First-principles data

1. tetragonal BaPd2SnP (P4/nmm, no. 129): r2SCAN meta-GGA imaginary part of the interband dielectric function at 0.5 eV 36, imaginary part of the interband dielectric function at 0.75 eV 36, imaginary part of the interband dielectric function at 1 eV 25, imaginary part of the interband dielectric function at 1.25 eV 19, imaginary part of the interband dielectric function at 1.5 eV 15, imaginary part of the interband dielectric function at 2 eV 9.8
2. tetragonal Y2ScAg2 (P4/mbm, no. 127): r2SCAN meta-GGA DOS at E_F 0.97 per eV per atom
3. tetragonal La4Ir2Pt (I-42d, no. 122): r2SCAN meta-GGA La-5d N(E_F) per eV per La atom 0.18, La-4f N(E_F) per eV per La atom 0.023, Ir-5d N(E_F) per eV per Ir atom 0.052, Pt-5d N(E_F) per eV per Pt atom 0.032
4. monoclinic La2Ru2Ga (C2/c, no. 15): r2SCAN meta-GGA unscreened Drude plasma energy 2.44 eV, lowest of the three principal unscreened plasma energies 1.74 eV, lowest plasmon energy ħω_pl 11.35 eV, solar energy absorption of an opaque layer 43 %, luminous transmittance of a 10 nm thick film 16 %, width of the energy range where the principal components of Re ε differ in sign 0.00 eV
5. monoclinic In2Sn3Br8 (C2/m, no. 12): r2SCAN+rVV10 hole effective mass at 19° from the a axis 0.39 m_e, effective mass of holes at 19° to the ab-plane normal 0.90 m_e, hole effective mass along [010] 4.7 m_e
6. tetragonal Ca2Pd4As3P (P-4m2, no. 115): r2SCAN meta-GGA resistivity × MFP, worst axis 30.4 ×10⁻¹⁶ Ω m²
7. tetragonal Sr3Fe2RhO9 (P4/mmm, no. 123): r2SCAN meta-GGA average iron spin moment with its induced spin polarisation included 4.82 μ_B
8. monoclinic Fe3Al2Si3O12 (Cc, no. 9): r2SCAN+U cell volume per atom 9.6 A^3/atom [experimental value: Fe3Al2Si3O12 (Ia-3d): volume = 9.57 Å³/atom (293 K, diffraction)]
9. hexagonal IrZn15 (P-6m2, no. 187): r2SCAN meta-GGA Bader partial charge averaged over Ir sites -1.10 e, Bader partial charge averaged over Zn sites 0.07 e
10. rhombohedral Ba8Pt3Si43 (R32, no. 155): r2SCAN meta-GGA Ba 5p orbital occupancy per atom 6.0, band center ε_5p − E_F of occupied Ba states -14.42 eV, Pt 5d orbital occupancy per atom 9.1, band center ε_5d − E_F of occupied Pt states -4.13 eV, Si 3p orbital occupancy per atom 3.0, band center ε_3p − E_F of occupied Si states -4.37 eV
11. trigonal Cs3GdV2O8 (P-3m1, no. 164): r2SCAN meta-GGA size of the V NMR quadrupolar coupling C_Q 0.735 MHz, highest zero-field quadrupole resonance frequency of the V nuclei 0.158 MHz
12. rhombohedral Cd2VCl6 (R-3, no. 148): r2SCAN+U+rVV10 Bader partial charge averaged over Cd sites 1.22 e, Bader partial charge averaged over V sites 1.45 e, Bader partial charge averaged over Cl sites -0.65 e
13. orthorhombic Y2GaBi (Cmcm, no. 63): r2SCAN+rVV10 formation enthalpy -0.90 eV per atom
14. tetragonal MnAu12In3 (P4/mmm, no. 123): r2SCAN meta-GGA net magnetization 0.00 μB per atom
15. tetragonal ScTiZn2 (P4/mmm, no. 123): r2SCAN meta-GGA d_NN(Ti–Zn) 2.74 angstrom, d_NN(Sc–Zn) 2.87 angstrom
16. Y6AuTe3Se2 (C2/m): r2SCAN+rVV10 Te 5p orbital occupancy per atom 4.6, band center ε_5p − E_F of occupied Te states -4.25 eV, Se 4p orbital occupancy per atom 4.6, band center ε_4p − E_F of occupied Se states -4.96 eV
17. tetragonal Mn3Ir (P4/mmm, no. 123), 193Ir Mössbauer spectrum: r2SCAN meta-GGA Ir isomer shift relative to Ir metal 0.85 mm/s
18. Mg3HfRh4 (R-3m): r2SCAN meta-GGA formation enthalpy -0.73 eV per atom
19. Ti2Ta2Nb5 (P-1): r2SCAN meta-GGA cell volume per atom 17.8 A^3/atom
20. monoclinic Ag2HgIrF8 (P2/m, no. 10): r2SCAN meta-GGA mean Bader atomic volume of silver 19.4 Å³, mean Bader atomic volume of mercury 20.9 Å³, mean Bader atomic volume of iridium 12.4 Å³, mean Bader atomic volume of fluorine 13.8 Å³
21. hexagonal CaGaAl (P-6m2, no. 187): r2SCAN meta-GGA mean Bader atomic volume of calcium 14.7 Å³, mean Bader atomic volume of gallium 35.0 Å³, mean Bader atomic volume of aluminum 18.6 Å³
22. rutile ZnF2 (P4_2/mnm, no. 136): r2SCAN meta-GGA band-gap shift per unit pressure 5.0 meV/GPa, calculated volumetric deformation potential of the energy gap -0.58 eV, calculated hydrostatic deformation potential of the lowest direct gap (dE/d ln V) -0.58 eV, bulk modulus of elasticity 116 GPa [experimental value: bulk modulus = 105 GPa]
23. tetragonal Zr2NbSi2 (P4/mbm, no. 127): r2SCAN meta-GGA Bader partial charge averaged over Zr sites 1.35 e, Bader partial charge averaged over Nb sites 0.31 e, Bader partial charge averaged over Si sites -1.50 e
24. hexagonal Ba2Ag3Sn6 (P-62m, no. 189): r2SCAN meta-GGA abs. cross section per particle volume (small sphere in water, 400–700 nm) 13 μm²/μm³, abs. cross section per particle volume (small sphere in water, 700–1350 nm) 4.4 μm²/μm³
25. monoclinic KBeTiTe3 (P2_1/m, no. 11): r2SCAN+rVV10 transport spin polarization 100 %
26. orthorhombic Pd3PtAg4 (Immm, no. 71): r2SCAN meta-GGA Drude plasma energy ħΩ_p 6.19 eV, root mean square (RMS) electron velocity on the Fermi surface 7.18 ×10⁵ m/s, ρ_0λ product 9.92 ×10⁻¹⁶ Ω m², lowest plasma frequency ω_p 5.45 eV, plasma frequency along the direction where it is highest 6.87 eV, ρλ product along the best axis 7.60 ×10⁻¹⁶ Ω m²
27. tetragonal KCmMo2O8 (I-4, no. 82): r2SCAN shifted to the HSE06 gap optical absorption edge at 1 μm⁻¹ (direct transitions only) 4.94 eV, calculated optical absorption onset relative to E_g 0.21 eV, optical absorption edge at 10 μm⁻¹ (direct transitions only) 5.20 eV, direct-transition absorption coefficient α(589 nm) 0.00 per μm, maximum theoretical PV efficiency for a 0.5-micrometer-thick absorber (direct absorption only) 0.0 %
28. orthorhombic Rb2CuFeSe4 (Fddd, no. 70): r2SCAN+rVV10 size of the Cu NMR quadrupolar coupling C_Q 2.58 MHz, highest zero-field quadrupole resonance frequency of the Cu nuclei 1.34 MHz, Fe-site V_zz -0.24 ×10²¹ V/m², Fe quadrupolar asymmetry parameter η_Q 0.24, Se-site V_zz -17.0 ×10²¹ V/m², Se quadrupolar asymmetry parameter η_Q 0.92
29. triclinic C12H11ClN4O4 (P-1, no. 2): HSE06 hybrid DFT calculated E_g (direct) 2.82 eV, calculated band gap with SOC 2.79 eV
30. cubic ZrFe4Sb (F-43m, no. 216): r2SCAN meta-GGA modulus of the Zr atomic spin moment with SO coupling 0.74 μ_B, modulus of the Fe atomic spin moment with SO coupling 2.67 μ_B, net spin magnetic moment including spin–orbit interaction 9.04 μB per formula unit
31. monoclinic CaNb2O3(PO4)2 (C2/c, no. 15): GW (G0W0 from r2SCAN) calculated VBM–CBM gap 4.82 eV
32. NbSeSBr2 (P-1): r2SCAN+rVV10 d_NN(Se–S) 2.16 angstrom, d_NN(Nb–S) 2.48 angstrom, d_NN(Nb–Br) 2.74 angstrom